First-principles data

GGA-PBEsol predicts that Na2AcScSe4 (P2/m) has a directionally averaged hole effective mass (harmonic mean) of 0.444 mₑ, a Hill shear modulus of 22.96 GPa, an E_Hill of 57.49 GPa, an isotropic Poisson ratio (VRH) of 0.252 and a polycrystalline P-wave velocity of 3.714 km/s. HSE06 hybrid DFT predicts that Hf2CuAs3 (P-4m2) has a calculated energy gap of 0.00 eV. r2SCAN+rVV10 predicts that hexagonal FeGe (P6/mmm) (-1.2% uniaxial strain along [1-100]) has a magnetic moment per atom of 1.08 Bohr magnetons per atom. When unstrained FeGe (cubic B20, P213) is measured, the saturation moment per atom is 0.5 μB. GGA-PBEsol gives chalcopyrite lithium indium telluride (I-42d) (+1.6% biaxial strain parallel to (110)) a lowest optical phonon frequency at Γ (imaginary shown as negative) of 39.70 cm⁻¹, an average high-frequency dielectric constant of 7.353 and a long-wavelength index of refraction (isotropic average) of 2.712.